DFT results

NaCl-type lithium iodide, at 2 GPa by GW (G₀W₀@PBE) -> calculated band gap 5.96 eV [observed: LiI (Fm-3m) at ambient pressure: band gap = 5.9 eV]
hexagonal tantalum phosphide (TaP) [P-6m2] by PBEsol -> volume 15.5 Å³ per atom
hexagonal WC [P-6m2] by r2SCAN -> volume 10.4 Å³ per atom [observed: volume = 10.32 Å³/atom (diffraction)]
fcc Ir [Fm-3m], +2.25% shear strain between [001] and [110] by PBEsol -> density of states within about 0.2 eV of the Fermi level 0.896 states/eV per atom, mean Fermi velocity 7.967 10⁵ m/s, Drude plasma energy (mean over directions) 10.77 eV, resistivity times mean free path, ρλ (mean over directions) 3.658 10⁻¹⁶ Ω m², energy relative to the unstrained cell 6.482 meV/atom, shear stress 6.595 GPa [observed: Ir (Fm-3m): product of resistivity and mean free path = 3.8 10⁻¹⁶ Ω m² (film, 295 K, by Fuchs' model, Fuchs-Sondheimer fit of resistivity against thickness)]
cubic argentous oxide [Pn-3m], at 3 GPa by r2SCAN -> volume 17.3 Å³ per atom [observed: Ag2O (Pn-3m) at ambient pressure: volume = 17.50 Å³/atom (diffraction)]
B2 ruthenium aluminide, uniaxially strained by +0.8% along [110] by r2SCAN -> volume 13.3 Å³ per atom [observed: unstrained RuAl (Pm-3m): volume = 13.39 Å³/atom (diffraction)]
hexagonal cadmium(II) sulfide, at 6 GPa by PBEsol -> lattice constant a 4.017 Å, lattice constant c 6.551 Å, density 5.241 g/cm³, mean distance to the nearest neighbour 2.458 Å, shortest distance from Cd to its first shell of neighbours 2.458 Å, longest distance from Cd to its first shell of neighbours 2.461 Å [observed: CdS (P63mc) at ambient pressure: density = 4.82 g/cm³ (300 K); CdS (hexagonal, P63mc) at ambient pressure: a = 4.136, c = 6.713 Å]
cubic NaAu2Sb [Fm-3m] by SevenNet-l3i5 (machine-learned potential) -> energy of formation -0.21 eV per atom
hexagonal TaVC2 [P-6m2] by PBEsol (remark: doubtful) -> resistivity from phonons at 300 K (in the basal plane) 73.26 μΩ cm, resistivity from phonons at 300 K (along c) 179.1 μΩ cm, electron-phonon coupling constant λ 2.003, electrons' mean free path at 300 K 0.864 nm
hexagonal MgAuSn [P6_3mc], using the YAuSn cell parameters by r2SCAN -> density of states within about 0.2 eV of the Fermi level 0.491 states/eV per atom, Drude plasma energy (mean over directions) 6.146 eV, Drude plasma energy (in the basal plane) 5.949 eV, Drude plasma energy (along c) 6.522 eV, resistivity times mean free path, ρλ (mean over directions) 11.54 10⁻¹⁶ Ω m², resistivity times mean free path, ρλ (in the basal plane) 12.81 10⁻¹⁶ Ω m²
rhombohedral zinc germanium nitride (ZnGeN2) [R-3m], (0001) in-plane biaxial strain of -0.5% by PBEsol -> shear modulus (Hill average) 105.4 GPa, Young's modulus (Hill average) 273.4 GPa, elastic constant C11 464.0 GPa, elastic constant C12 133.7 GPa, elastic constant C13 98.60 GPa
chalcopyrite silver aluminum disulfide by PET-OMAD-S (machine-learned potential) (remark: without LO-TO splitting) -> top optical phonon 432 cm⁻¹